DFT results

* monoclinic Mg3In2SnO8 [No. 8], neutral vacancy on the Mg sublattice (V_Mg) (site 1 of 3), 28 atoms per supercell: DFT (PBEsol) (remark: doubtful) calculated maximum gap around the Fermi energy 1.289 eV
* orthorhombic RbKS [No. 62], Rb-site Ca (Ca_Rb), 1/8 substitution: hybrid DFT (HSE06) calculated maximum gap around the Fermi energy 2.302 eV, calculated E_gap (HOMO-LUMO) 0.215 eV, net μ_spin per cell 1 μB, max. atomic spin moment ms 0.113 μB
* cubic TiTcPtAl [No. 216], Al-site Ge (Ge_Al), 12.5% Ge substitution: hybrid DFT (HSE06) calculated maximum gap around the Fermi energy 0.596 eV, calculated E_gap (HOMO-LUMO) 0.000 eV
* orthorhombic K2Pd3Se4 [No. 70], neutral Pd-on-Se antisite defect (Pd_Se), 36 atoms per supercell: DFT (PBEsol) calculated maximum gap around the Fermi energy 0.704 eV, calculated E_gap (HOMO-LUMO) 0.704 eV
* triclinic Cs2SnHg2Te4 [No. 2], neutral vacancy on the Cs sublattice (V_Cs), 36 atoms per supercell: hybrid DFT (HSE06) calculated maximum gap around the Fermi energy 0.588 eV, calculated E_gap (HOMO-LUMO) 0.000 eV
* 2H-CuAlO2 [No. 194], Cu-site Rh (Rh_Cu), 5.56% Rh substitution: HISS (remark: doubtful) calculated maximum gap around the Fermi energy 1.826 eV
* GaAlPSb [Pm], Sn substituting for Al (site 1 of 3), 1 in 12: hybrid DFT (HSE06) calculated maximum gap around the Fermi energy 0.565 eV, calculated E_gap (HOMO-LUMO) 0.000 eV
* tetragonal Sn2TiO4 [No. 135]: r²SCAN+rVV10 calculated maximum gap around the Fermi energy 1.194 eV, calculated E_gap (HOMO-LUMO) 1.194 eV [measured: optical gap 1.5 eV (roughly, the onset of the photovoltage, at an unstated temperature, by surface photovoltage spectroscopy, on a powder)]
* rhombohedral CsAcS2 [No. 160]: hybrid DFT (HSE06) calculated maximum gap around the Fermi energy 3.783 eV, calculated E_gap (HOMO-LUMO) 3.783 eV
* monoclinic In2GaSe3 [No. 12], In-site Si (Si_In) (next to 1 In and 3 Se), 1/12 substitution: rVV10 calculated maximum gap around the Fermi energy 0.581 eV, calculated E_gap (HOMO-LUMO) 0.000 eV
* α-CuInSe2: hybrid DFT (HSE06) calculated maximum gap around the Fermi energy 0.762 eV, calculated E_gap (HOMO-LUMO) 0.762 eV [measured: band gap 1.05 eV (optical absorption)]
* alpha-GeS, Ge-site Cu (Cu_Ge), 1/16 substitution: DFT (r2SCAN) calculated maximum gap around the Fermi energy 1.342 eV, calculated E_gap (HOMO-LUMO) 0.000 eV [measured: undoped GeS (Pnma): band gap 1.59 eV (single crystal, room-temperature absorption)]